Calculated properties

PBEsol run on FeMo₂ [P3̄m1], P3̄m1 ordering, 67% unlike pairs finished: net moment = 0.65 μB per atom
PBE run on Mg2CuZnO4 [P4mm], on the lattice of Mg2CdZnO4 finished: net moment = 0.10 μB per atom
PBE+U run on Fe₃Ta₄O₁₃ [Cm] finished: net moment = 0.20 μB per atom
vdW-DF-cx run on MnZrO2Br2 [Pmm2] finished: net moment = 0.00 μB per atom
PBEsol run on RuIr₄Co₃ [P2], +6.75% [001]/[010] shear strain (remark: doubtful) finished: net moment = 0.42 μB per atom
revPBE run on V₂TaCrC₄ [C2/m] finished: net moment = 0.16 μB per atom
SCAN run on Fe₃Ga [Fm3̄m], keeping the Fe₃Si lattice finished: net moment = 1.73 μB per atom
PBE run on γ-Fe₂SiO₄, -1.5% (001) biaxial strain finished: net moment = 1.14 μB per atom
r2SCAN run on Mo₃VS₇Se [P3m1] finished: net moment = 0.08 μB per atom
PBE run on L10 NiFe [P4/mmm], -0.5% biaxial strain in the (001) plane finished: net moment = 1.61 μB per atom [measured: unstrained NiFe (alloy, Fm-3m): saturation moment per atom = 1.64 μB (magnetic induction)]
PBE run on L12 Fe₃Pt finished: net moment = 2.13 μB per atom [measured: saturation moment per atom = 2.2 μB (Cu3Au (L1_2) type, ordered, extrapolated to 0 K, magnetization)]
PBEsol+U run on VO [R3̄m], +1% strain along [0001], no Poisson relaxation finished: net moment = 0.00 μB per atom
PBE run on Ni2PClBr2, sheet, +3% uniaxial strain in its plane, at right angles to a shortest lattice vector finished: net moment = 0.19 μB per atom
PBE run on CaTiFe₄ [F4̄3m], keeping the CaZrFe₄ lattice (remark: doubtful) finished: net moment = 0.94 μB per atom
LDA run on LaGdO₂Se [P3m1] finished: net moment = 1.40 μB per atom
PBE run on Mn₃Co [P4/mmm], +1% (001) biaxial strain (remark: doubtful) finished: net moment = 1.46 μB per atom
r2SCAN run on K3Mn2O2F7 [C2/c] finished: net moment = 0.43 μB per atom
PBE+U run on Sc₂BiFeO₆ [Cm], +2% (001) biaxial strain finished: net moment = 0.50 μB per atom
PW91 run on CoPd [Pm3̄m] finished: net moment = 1.11 μB per atom [measured: CoPd (Fm-3m): saturation moment per atom = 1.16 μB (extrapolated to 0 K and infinite field, magnetic induction)]
PBE+rVV10L run on VFe [Cmmm] finished: net moment = 0.00 μB per atom [measured: VFe (Pm-3m): net moment = 0.41 μB/atom (roughly)]
PBEsol run on ZrMoCoSi₂ [I4̄m2], +1% biaxial strain parallel to (001), zero out-of-plane strain finished: net moment = 0.19 μB per atom
PBEsol run on Li₂MnO₂F [Cc] finished: net moment = 0.67 μB per atom
LDA run on B2 CoFe [Pm3̄m], at 6 GPa finished: net moment = 2.11 μB per atom [measured: CoFe (Pm-3m) at ambient pressure: saturation moment per atom = 2.4 μB (nearly complete atomic order)]
LDA run on Ca₂MnNbO₆ [P4/mmm] finished: net moment = 0.34 μB per atom
PBEsol run on CdMg₂CoO₄ [Pm] finished: net moment = 0.38 μB per atom
PBE run on PbRuO₃ [Pm3̄m] (remark: doubtful) finished: net moment = 0.31 μB per atom
r2SCAN run on NbZr₂TiO₈ [C222] (remark: doubtful) finished: net moment = 0.07 μB per atom
PBE run on zb-CrSb finished: net moment = 1.50 μB per atom
PBEsol run on NaCrO₂ [C2/m], +3% biaxial strain parallel to (001), zero out-of-plane strain finished: net moment = 0.00 μB per atom
PBEsol+U run on 2H-BaMnO3 [P63/mmc], +2% biaxial strain in the (10-10) plane (remark: not the ground state) finished: net moment = 0.60 μB per atom
HSE06 run on Fe₆AlBiN₂ [Fm3̄m] finished: net moment = 1.46 μB per atom
HSE06 run on Hf2ZrCrN4 [Pmm2] finished: net moment = 0.39 μB per atom